DFT results

As measured, Fe2B (I4/mcm) has a volume of 9.24 Å³/atom (diffraction). tetragonal Fe2B (I4/mcm) was studied in r²SCAN+D3, where its average volume per atom equals 9 Å^3/atom. In the lab, TbPO4 (I41/amd) shows a formation enthalpy of -3.401 eV/atom (powder, 298.15 K, oxide-melt solution calorimetry). TbPO4 (I41/amd) was studied in RPBE, where its enthalpy of formation equals -2.8 eV per atom. When Bi12O20Si (I23) is measured, the shear modulus is 33 GPa, the Young's modulus is 84 GPa, the Poisson's ratio is 0.28, the C11 is 129.8 GPa (cubic, single crystal, 298 K) and the C12 is 29.4 GPa (sillenite). sillenite Bi₁₂O₂₀Si was studied in r²SCAN+D3, where its isotropic shear modulus equals 35.1 GPa, its E (polycrystalline average) equals 90.0 GPa, its isotropic Poisson's ratio equals 0.280, its C11 equals 139 GPa, its C12 equals 32.6 GPa and its C13 equals 32.6 GPa. Experiment gives AlGdO3 (Pnma) a volume of 10.38 Å³/atom (295 K, diffraction). orthorhombic AlGdO₃ was studied in PBE0, where its average volume per atom equals 10 Å^3/atom. As measured, O5SiY2 (C2/c) has a formation enthalpy of -3.716 eV/atom (high-temperature drop solution calorimetry). Within r²SCAN, X2-O₅SiY₂ is found to have an enthalpy of formation of -3.7 eV per atom. In the lab, AlClO (Pmmn) shows a = 3.61, b = 3.62, c = 7.67 Å (diffraction, on the paper's own axes). AlClO (Pmmn) was studied in LDA, where its unit cell dimension a equals 3.112 Å, its length of lattice vector b equals 3.597 Å and its unit-cell parameter c equals 7.640 Å. In experiments on In2Te4Zn (I-4), a = 6.122, c = 12.24 Å (defect chalcopyrite, 298 K). defect chalcopyrite In₂Te₄Zn was studied in SCAN, where its unit cell dimension a equals 6.180 Å and its unit-cell parameter c equals 12.443 Å. When SnGeS3 (P21/c) is measured, the band gap is 2.23 eV. SnGeS3 (P21/c) was studied in B3LYP (remark: it relaxed far from the starting structure), where its calculated minimum direct band gap equals 3.29 eV. tetragonal AuBr₃Cs perovskite (I4/mmm) was studied in r²SCAN+D3, where its average volume per atom equals 34 Å^3/atom. In experiments on ErPt2 (Fd-3m), a = 7.575 Å (diffraction). ErPt₂ (Fd3̄m) was studied in LAK, where its unit cell dimension a equals 7.686 Å. Experimentally, SmAlO3 (Pnma) has a shear modulus of 123 GPa (perovskite, isotropic aggregate value). Within revPBE, SmAlO3 (Pnma) is found to have an isotropic shear modulus of 105 GPa, an E (polycrystalline average) of 262 GPa, an isotropic Poisson's ratio of 0.244, a C11 of 257 GPa, a C12 of 105 GPa and a C13 of 98.5 GPa. RuGa2 (Fddd) was studied in r²SCAN, where its E_coh equals 4.43 eV per atom. In experiments on CNb (Fm-3m), the zone-centre TO phonon is 17 THz (zone-centre optical mode, TO and LO not distinguished). cubic CNb was studied in r²SCAN-L, where its TO phonon wavenumber at the Brillouin zone centre equals 506 1/cm. Within LDA, F₅Mo (C2/m) is found to have a magnetization M of 0.0 Bohr magnetons per atom. BaCuFSe (P4/nmm) was studied in GGA-PBEsol, where its enthalpy of formation equals -2.1 eV per atom. Measurements on HfZn2 (Fd-3m) find a Debye temperature of 289 K (cubic Laves phase, MgCu2 type, polycrystal, calorimetric, at 0 K, zero field). C15 HfZn₂ (Fd3̄m) was studied in vdW-DF3-opt2, where its longitudinal sound speed equals 4.34 km/s, its transverse acoustic velocity equals 2.38 km/s and its Debye characteristic temperature equals 314 K. In experiments on CdGa2S4 (I-4), the volume is 22.37 Å³/atom (diffraction). Within BLYP, cadmium thiogallate (CdGa₂S₄) is found to have an average volume per atom of 25 Å^3/atom. As measured, Ga2Se3 (Cc) has a band gap of 1.96 eV (β, 300 K, indirect, electroabsorption). Within B3LYP, beta-Ga2Se3 (Cc) is found to have a calculated bandgap of 2.2 eV. In experiments on AlSb (F-43m), the band gap is 1.58 eV (sphalerite, 300 K, indirect). Within LAK, cubic AlSb (after r2SCAN+rVV10 structural relaxation) is found to have a calculated bandgap of 1.6 eV. cubic Cu₃N was studied in vdW-DF2 (remark: the highest polar mode's), where its TO phonon wavenumber at the Brillouin zone centre equals 542 1/cm. In experiments on CuO (C2/c), the volume is 10.13 Å³/atom (diffraction). monoclinic CuO was studied in r²SCAN, where its average volume per atom equals 11 Å^3/atom. PbVO3Cl (Pnma) was studied in rev-vdW-DF2, where its enthalpy of formation equals -2.0 eV per atom. As measured, BiCdClO2 (P21/m) has a volume of 18.65 Å³/atom (293 K, diffraction). Within GGA-PBE, BiCdClO₂ (P2₁/m) is found to have an average volume per atom of 21 Å^3/atom. Experimentally, LaAl2 (Fd-3m) has a formation enthalpy of -150.62 kJ/mol (298 K). cubic Laves phase LaAl2 (Fd-3m) was studied in r²SCAN, where its enthalpy of formation equals -0.5 eV per atom.